{"compound": "Co4GdMn", "space_group": "No. 216", "method": "DFT (r2SCAN)", "remark": "not the ground state", "formation energy [eV per atom]": -0.1}
{"compound": "CsH2I4K", "space_group": "No. 97", "method": "DFT (LDA)", "remark": "doubtful: it includes the strain energy of another functional's geometry", "formation energy [eV per atom]": -1.0}
{"compound": "Br6GaRh", "space_group": "No. 5", "method": "rVV10", "formation energy [eV per atom]": -0.9}
{"compound": "Ge3PbTe8", "space_group": "No. 89", "method": "hybrid DFT (HSE06)", "formation energy [eV per atom]": 0.0}
{"compound": "Cr6Al2GaC3", "space_group": "C2/m", "method": "hybrid DFT (HSE06)", "remark": "doubtful", "formation energy [eV per atom]": 0.1}
{"compound": "GeLaMn", "space_group": "No. 129", "method": "SevenNet-0 (machine-learned potential)", "formation energy [eV per atom]": -0.5}
{"compound": "AlGeNb2Si", "space_group": "No. 44", "method": "DFT (PBEsol)", "formation energy [eV per atom]": -0.4}
{"compound": "Pd7Sb", "space_group": "No. 225", "method": "r2SCAN+SOC", "formation energy [eV per atom]": -0.2}
{"compound": "MgPt2Si2", "space_group": "No. 12", "method": "DFT (LDA)", "remark": "doubtful: it includes the strain energy of another functional's geometry", "formation energy [eV per atom]": -0.7}
{"compound": "D022 Pd3Ta", "space_group": "No. 139", "method": "SCAN", "formation energy [eV per atom]": -0.5, "experimental value": "formation enthalpy = -144.4 kJ/mol (direct synthesis calorimetry at 1473 K)"}
{"compound": "CuMg4Pd", "space_group": "No. 97", "method": "BLYP", "formation energy [eV per atom]": -0.4}
{"compound": "CaO4Ra3", "space_group": "No. 65", "method": "hybrid DFT (HSE06)", "formation energy [eV per atom]": -2.4}
{"compound": "Al2In4MgSr4Zn", "space_group": "No. 1", "method": "vdW-DF3-opt2", "formation energy [eV per atom]": -0.4}
{"compound": "HgSSi", "space_group": "No. 31", "method": "PET-OMAD-S (machine-learned potential)", "formation energy [eV per atom]": -0.1}
{"compound": "Cl6Rb3Y", "space_group": "No. 148", "method": "PET-MAD-S 1.6 (machine-learned potential)", "formation energy [eV per atom]": -2.5}
{"compound": "CoSiTa", "space_group": "No. 216", "method": "DFT (r2SCAN)", "formation energy [eV per atom]": -0.6}
{"compound": "AgCdCuSc", "space_group": "No. 216", "method": "BEEF-vdW", "formation energy [eV per atom]": -0.2}
{"compound": "Al4As4InSb", "space_group": "No. 160", "method": "DFT (LDA)", "formation energy [eV per atom]": -0.3}
{"compound": "NiTi4Zn", "space_group": "No. 123", "method": "optB88-vdW", "remark": "doubtful: it includes the strain energy of another functional's geometry", "formation energy [eV per atom]": -0.2}
{"compound": "ClN3Pb", "space_group": "No. 11", "method": "MACE-MPA-0 (machine-learned potential)", "formation energy [eV per atom]": -0.2}
{"compound": "CuGaHg2Se4", "space_group": "No. 82", "method": "GAM", "formation energy [eV per atom]": -0.2}
{"compound": "H3IRb4", "space_group": "No. 221", "method": "DFT (LDA)", "formation energy [eV per atom]": -0.5}
{"compound": "orthorhombic BaO3Si", "method": "DFT (PBEsol)", "formation energy [eV per atom]": -3.0, "experimental value": "formation enthalpy = -1623.6 kJ/mol (298 K)"}
{"compound": "OsPTi", "space_group": "No. 189", "method": "PET-MAD-S 1.6 (machine-learned potential)", "formation energy [eV per atom]": -0.9}